Simulation summary

r2SCAN predicts that SnCd$_{4}$Ge$_{3}$As$_{8}$ (space group C2) has a calculated density of 5.511 g cm⁻³, an average nearest-neighbor distance of 2.506 angstrom, a lattice parameter along the a axis of 8.524 angstrom, a lattice parameter b of 11.48 angstrom, a unit-cell parameter c of 8.534 angstrom and a lattice angle β of the conventional cell of 90.00 deg.

r2SCAN gives NiCoB$_{2}$ (space group Pm) a calculated density of 7.454 g cm⁻³, an average nearest-neighbor distance of 1.930 angstrom, an average distance from Ni to its 7 nearest neighbors of 2.126 angstrom and an average distance from Co to its 7 nearest neighbors of 2.119 angstrom.

r2SCAN predicts that Ag$_{3}$CuGe$_{2}$S$_{6}$ (space group P1) has a calculated density of 4.761 g cm⁻³, an average nearest-neighbor distance of 2.292 angstrom, a lattice parameter along the a axis of 6.742 angstrom, a lattice parameter b of 6.818 angstrom, a unit-cell parameter c of 6.861 angstrom and an average distance from Cu to its 4 nearest neighbors of 2.294 angstrom.

r2SCAN gives Rh$_{5}$SiGe$_{2}$ (space group Pmc2$_{1}$) a calculated density of 10.26 g cm⁻³, an average nearest-neighbor distance of 2.404 angstrom, a lattice parameter along the a axis of 3.902 angstrom, a lattice parameter b of 5.450 angstrom, a unit-cell parameter c of 10.47 angstrom and an average distance from Si to its 6 nearest neighbors of 2.464 angstrom.

HSE06 predicts that MgZn3Ag2F10 (space group Cm) has a calculated density of 4.921 g cm⁻³, an average nearest-neighbor distance of 2.062 angstrom, a lattice parameter along the a axis of 10.53 angstrom, a lattice parameter b of 3.938 angstrom, a unit-cell parameter c of 10.19 angstrom and a lattice angle β of the conventional cell of 90.23 deg.

HSE06 gives CdAl4SbAs2PSe (space group Pm) a calculated density of 4.074 g cm⁻³, an average nearest-neighbor distance of 2.458 angstrom, a lattice parameter along the a axis of 7.095 angstrom, a lattice parameter b of 4.092 angstrom, a unit-cell parameter c of 17.06 angstrom and a lattice angle β of the conventional cell of 97.93 deg.

r2SCAN gives In$_{3}$AuCo$_{2}$Ni$_{4}$ (space group Pm) a calculated density of 9.537 g cm⁻³, an average nearest-neighbor distance of 2.480 angstrom, a lattice parameter along the a axis of 5.169 angstrom, a lattice parameter b of 4.081 angstrom, a unit-cell parameter c of 7.401 angstrom and a lattice angle β of the conventional cell of 94.42 deg.

r2SCAN gives ZnMgCu$_{4}$Au$_{2}$ (space group C222) a calculated density of 10.99 g cm⁻³, an average nearest-neighbor distance of 2.678 angstrom, a lattice parameter along the a axis of 5.398 angstrom, a lattice parameter b of 7.629 angstrom, a unit-cell parameter c of 5.415 angstrom and an average distance from Zn to its 12 nearest neighbors of 2.694 angstrom.

PBEsol gives Sr$_{4}$CaCdP$_{2}$Bi$_{2}$ (space group P4/mmm) a calculated density of 4.886 g cm⁻³, an average nearest-neighbor distance of 2.906 angstrom, a lattice parameter along the a axis of 5.747 angstrom, a unit-cell parameter c of 10.11 angstrom and an average distance from P to its 6 nearest neighbors of 2.760 angstrom.

HSE06 gives Sr$_{8}$Te$_{3}$SeH$_{8}$ (space group C2/m) a calculated density of 4.407 g cm⁻³, an average nearest-neighbor distance of 2.661 angstrom, a lattice parameter along the a axis of 11.64 angstrom, a lattice parameter b of 11.64 angstrom, a unit-cell parameter c of 7.127 angstrom and a lattice angle β of the conventional cell of 114.0 deg.

PBEsol predicts that SrBaLi$_{4}$O$_{4}$ (space group C2/m) (remark: doubtful) has a calculated density of 4.131 g cm⁻³, a lattice parameter along the a axis of 13.00 angstrom, a lattice parameter b of 3.538 angstrom, a unit-cell parameter c of 6.274 angstrom and an average distance from Ba to its 6 nearest neighbors of 2.630 angstrom.

r2SCAN predicts that Bi$_{2}$GaAlO$_{8}$ (space group Immm) has a calculated density of 7.735 g cm⁻³, an average nearest-neighbor distance of 1.960 angstrom, a lattice parameter along the a axis of 6.393 angstrom, a lattice parameter b of 6.513 angstrom, a unit-cell parameter c of 6.627 angstrom and an average distance from Ga to its 6 nearest neighbors of 2.000 angstrom.

r²SCAN+D3(BJ) gives Pd$_{4}$Te$_{3}$SeI$_{8}$ (space group Cm) a calculated density of 6.509 g cm⁻³, an average nearest-neighbor distance of 2.721 angstrom, a lattice parameter along the a axis of 13.95 angstrom, a lattice parameter b of 7.977 angstrom, a unit-cell parameter c of 9.356 angstrom and a lattice angle β of the conventional cell of 111.2 deg.

HSE06 gives Ba$_{2}$S$_{5}$O (space group C2) a calculated density of 3.280 g cm⁻³, an average nearest-neighbor distance of 2.202 angstrom, a lattice parameter along the a axis of 8.221 angstrom, a lattice parameter b of 7.294 angstrom, a lattice angle β of the conventional cell of 89.70 deg and an average distance between each O atom and its closest neighbour of 1.708 angstrom.

r2SCAN predicts that AgSbH4F2 (space group I4/mmm) has a calculated density of 3.825 g cm⁻³, an average nearest-neighbor distance of 1.866 angstrom, a lattice parameter along the a axis of 5.156 angstrom, a unit-cell parameter c of 8.872 angstrom, an average distance between each F atom and its closest neighbour of 1.999 angstrom and an average distance between each H atom and its closest neighbour of 1.820 angstrom.

HSE06 gives Pb$_{4}$Rh$_{4}$TiHf$_{3}$Li$_{4}$ (space group P$\bar{4}$3m) a calculated density of 11.57 g cm⁻³, an average nearest-neighbor distance of 2.751 angstrom, a lattice parameter along the a axis of 6.428 angstrom, an average distance from Hf to its 8 nearest neighbors of 2.801 angstrom and an average distance from Ti to its 8 nearest neighbors of 2.731 angstrom.

PBEsol gives Ga$_{7}$CdMg (space group Imm2) a calculated density of 6.313 g cm⁻³, an average nearest-neighbor distance of 2.917 angstrom, a lattice parameter along the a axis of 4.108 angstrom, a lattice parameter b of 8.973 angstrom, a unit-cell parameter c of 8.916 angstrom and an average distance from Cd to its 12 nearest neighbors of 2.970 angstrom.

r2SCAN gives V$_{3}$NbO$_{10}$ (space group P1) a calculated density of 4.481 g cm⁻³, an average nearest-neighbor distance of 1.738 angstrom, a lattice parameter along the a axis of 4.721 angstrom, a lattice parameter b of 5.380 angstrom, a unit-cell parameter c of 6.497 angstrom and an average distance from Nb to its 6 nearest neighbors of 2.002 angstrom.

r2SCAN predicts that AuAg$_{2}$Ca$_{3}$PSb$_{2}$ (space group Amm2) has a calculated density of 6.412 g cm⁻³, an average nearest-neighbor distance of 2.837 angstrom, a lattice parameter along the a axis of 4.457 angstrom, a lattice parameter b of 12.79 angstrom, a unit-cell parameter c of 7.339 angstrom and an average distance from Ag to its 12 nearest neighbors of 3.172 angstrom.

r²SCAN+D3(BJ) gives TiHfSe$_{4}$ (space group P2/m) a calculated density of 6.391 g cm⁻³, an average nearest-neighbor distance of 2.585 angstrom, an average distance from Hf to its 6 nearest neighbors of 2.642 angstrom and an average distance from Ti to its 6 nearest neighbors of 2.573 angstrom.

PBEsol gives Li5CaZn5Sn (space group Cm) a calculated density of 4.244 g cm⁻³, an average nearest-neighbor distance of 2.664 angstrom, a lattice parameter along the a axis of 14.96 angstrom, a lattice parameter b of 4.451 angstrom, a unit-cell parameter c of 6.846 angstrom and a lattice angle β of the conventional cell of 116.7 deg.

r2SCAN predicts that Zr12AlIn5N6 (space group P-62m) has a calculated density of 7.117 g cm⁻³, an average nearest-neighbor distance of 2.478 angstrom, a lattice parameter along the a axis of 5.681 angstrom, a unit-cell parameter c of 14.86 angstrom, an average distance from In to its 12 nearest neighbors of 3.193 angstrom and an average distance from Al to its 12 nearest neighbors of 3.173 angstrom.

r2SCAN predicts that FeB$_{4}$ (iron tetraboride) (space group Pnnm) has a calculated density of 4.633 g cm⁻³, an average nearest-neighbor distance of 1.753 angstrom, a lattice parameter along the a axis of 4.511 angstrom, a lattice parameter b of 5.251 angstrom, a unit-cell parameter c of 2.999 angstrom and an average distance from Fe to its 12 nearest neighbors of 2.133 angstrom. Measurements on it find a = 4.579, b = 5.298, c = 2.999 Å (orthorhombic Pnnm, single crystal X-ray diffraction, on the paper's own axes).

r2SCAN predicts that Al$_{4}$PtNiRu$_{2}$ (space group Cmmm) has a calculated density of 8.962 g cm⁻³, an average nearest-neighbor distance of 2.545 angstrom, an average distance from Pt to its 8 nearest neighbors of 2.589 angstrom and an average distance from Ni to its 8 nearest neighbors of 2.552 angstrom.